Computed values

* GeRh<sub>4</sub>TiZn<sub>2</sub> [P4/mmm], Al<sub>Ge</sub> center, on 1 of 4 sublattice sites: r²SCAN D(E) averaged from about 0.4 eV below to about 0.4 eV above E<sub>F</sub> 0.262 states/eV per atom
* Co<sub>2</sub>Ta [Fd-3m], Sn<sub>Co</sub> center, on 1 of 16 sublattice sites: GGA-PBEsol a-axis lattice constant 6.718 Å, average distance from the dopant site to its 6 nearest neighbors 2.464 Å, volumetric strain based on volume per atom 3.388 %
* Al<sub>6</sub>CuRu<sub>3</sub> [Amm2], neutral v<sub>Al</sub> center (site 3 of 6), 30-atom supercell, referenced to the pure elements: HSE (remark: doubtful: it includes the strain energy of another functional's geometry) formation energy 2.59 eV
* BaGeAs, (11-20) film, about 9 Å thick, with Al for the outermost As: GGA-PBEsol ⟨d<sub>NN</sub>⟩ 2.823 Å, thickness d from the bottommost to the topmost atom 6.821 Å, separation between a replacement atom and the closest atom in the rest of the thin film 2.528 Å
* In<sub>3</sub>ScTi<sub>3</sub> (0001) surface [P6<sub>3</sub>/m], d<sub>slab</sub> = 9.4 Å: GGA-PBEsol γ<sub>surf</sub> 1.33 J/m2
* Sn<sub>2</sub>O<sub>3</sub> (ditin trioxide), Sb<sub>Sn</sub> center (6-fold site) in a sheet, on 1 of 12 sublattice sites: HSE calculated width of the largest electronic gap close to E<sub>F</sub> 1.204 eV, calculated energy gap between occupied and unoccupied states 1.037 eV, total magnetization of the cell 1 μB, highest spin moment of any atom 0.189 μB
* PdTa (110) surface [P4/nmm], d<sub>slab</sub> = 9.3 Å: HSE calculated E<sub>gap</sub> 0.00 eV
* O<sub>5</sub>Ti<sub>4</sub> [I4/m], Br<sub>O</sub> center (4-fold site), on 1 of 20 sublattice sites: HSE D(E) averaged from about 0.4 eV below to about 0.4 eV above E<sub>F</sub> 0.222 states/eV per atom
* Al<sub>5</sub>CoCu (11-20) surface [R3m], d<sub>slab</sub> = 5.6 Å: EAM (force field) γ<sub>surf</sub> 1.27 J/m2
* Hg<sub>3</sub>STe<sub>2</sub> (100) surface [Cmc2<sub>1</sub>], d<sub>slab</sub> = 20.0 Å: LDA IP 5.19 eV
* Fe<sub>4</sub>Ge<sub>2</sub>Yb [P4<sub>2</sub>/mnm]: PBEsol+SOC (remark: 4f moments left out) D(E) averaged from about 0.4 eV below to about 0.4 eV above E<sub>F</sub> 0.963 states/eV per atom, highest spin moment of any atom 1.175 μB, maximum absolute site-resolved orbital moment m<sub>orb</sub> 0.044 μB
* Nb<sub>5</sub>Te<sub>4</sub> [I4/m], Se<sub>Te</sub> center, on 1 of 12 sublattice sites: r2SCAN+SOC (remark: doubtful: it includes the strain energy of another functional's geometry) substitution energy -0.65 eV
* Au<sub>3</sub>Ni [C2/m]: BEEF-vdW D(E) averaged from about 0.4 eV below to about 0.4 eV above E<sub>F</sub> 0.713 states/eV per atom
* Al<sub>2</sub>Ga<sub>2</sub>NP<sub>3</sub> (010) surface [Cm], d<sub>slab</sub> = 3.7 Å: TASK IP 6.20 eV
* ordered Ag<sub>2</sub>Te<sub>0.5</sub>Se<sub>2.5</sub> (110) surface [I4/m], d<sub>slab</sub> = 18.5 Å: r2SCAN+SOC (remark: doubtful: it includes the strain energy of another functional's geometry) γ<sub>surf</sub> 0.41 J/m2
* PtSiZr [P6<sub>3</sub>mc]: HSE calculated E<sub>gap</sub> 0.00 eV
* TiNb2Ru3 [P-3m1]: r2SCAN+SOC E<sub>f</sub> -0.42 eV/atom
* Mg2Sc3Ag3 [C2/m], neutral Ag vacancy (14-fold site), 32-atom cell, from the pure elements: r²SCAN formation energy 1.40 eV
* Na<sub>2</sub>CaP<sub>2</sub>O<sub>7</sub> (disodium calcium diphosphate) [P-1], Ge<sub>P</sub> center (site 2 of 2), on 1 of 8 sublattice sites: HSE a-axis lattice constant 5.483 Å, lattice parameter b 7.079 Å, cell length c 9.011 Å, average distance from the dopant site to its 4 nearest neighbors 1.760 Å, volumetric strain based on volume per atom 1.335 %
* Ag<sub>3</sub>In<sub>8</sub>Zn (111) surface [Pm-3m], d<sub>slab</sub> = 11.3 Å: r²SCAN ⟨d<sub>NN</sub>⟩ 2.829 Å, separation of the film's two opposite outermost atomic planes 9.530 Å, minimum interatomic distance 2.814 Å
* AlHf<sub>5</sub>Sn<sub>2</sub> [C2/c], neutral v<sub>Hf</sub> center (15-fold site), 32-atom supercell, referenced to the pure elements: optB88-vdW (remark: doubtful: it includes the strain energy of another functional's geometry) formation energy 2.19 eV
* ordered Si<sub>0.5</sub>Ge<sub>0.125</sub>Sn<sub>0.375</sub> [Pmm2], neutral v<sub>Ge</sub> center, supercell of 32 atoms: vdW-DF3-opt1 D(E) averaged from about 0.4 eV below to about 0.4 eV above E<sub>F</sub> 0.215 states/eV per atom
* KNaRbSb (10-10) surface [P-3m1], d<sub>slab</sub> = 9.7 Å: HSE calculated lowest direct band-gap energy E<sub>dir</sub> 0.425 eV
* Pb<sub>3</sub>SZr<sub>5</sub> [P6<sub>3</sub>/mcm], B<sub>S</sub> center, on 1 of 4 sublattice sites: GGA-PBEsol substitution energy 1.97 eV
* Au<sub>2</sub>CuSn<sub>3</sub> [P6<sub>3</sub>22]: GGA-PBEsol calculated E<sub>gap</sub> 0.00 eV
* CoMo<sub>5</sub>Nb<sub>6</sub> [Immm]: HSE (remark: doubtful: it includes the strain energy of another functional's geometry) E<sub>f</sub> -0.08 eV/atom
* CdPbSnTe<sub>3</sub> (100) surface [Imm2], d<sub>slab</sub> = 8.8 Å: vdW-DF2 IP 4.88 eV
* InTi<sub>3</sub> [Pm-3m]: LDA D(E) averaged from about 0.2 eV below to about 0.2 eV above E<sub>F</sub> 1.095 states/eV per atom
* GePd<sub>3</sub> (010) surface [Pnma], d<sub>slab</sub> = 11.6 Å: SG4 (remark: doubtful: it includes the strain energy of another functional's geometry) γ<sub>surf</sub> 1.85 J/m2
* Br<sub>2</sub>ISc [C2/m], isolated sheet, 2-layer stack: rVV10 IP 6.75 eV
* BaLaCuS3 [P21/m], (010) surface, 4.1 Å film: r²SCAN ⟨d<sub>NN</sub>⟩ 2.546 Å, separation of the film's two opposite outermost atomic planes 3.512 Å, minimum interatomic distance 2.232 Å
* CuInTe<sub>2</sub> (copper indium ditelluride) [I-42d]: HSE calculated width of the largest electronic gap close to E<sub>F</sub> 1.030 eV, calculated energy gap between occupied and unoccupied states 1.030 eV; vs lab value: band gap 1.06 eV